Computed values

[r²SCAN] ordered Hf0.5Zr0.5O2 (space group I41/a): energy relative to the Pban structure = 0.290 meV/atom
[PBE] EuCo2Al9 (space group P6/mmm), at p = 15 GPa: volume = 15 Å³ per atom [experiment: EuCo2Al9 (P6/mmm) at ambient pressure: volume = 17.40 Å³/atom (293 K, diffraction)]
[RPBE] β-silicon carbide, +1.2% axial strain in the [001] direction: lowest optical phonon at the zone centre (negative if imaginary) = 761.6 cm⁻¹
[PBE] IrNi7Ge2Si6 (space group Pm): volume = 13 Å³ per atom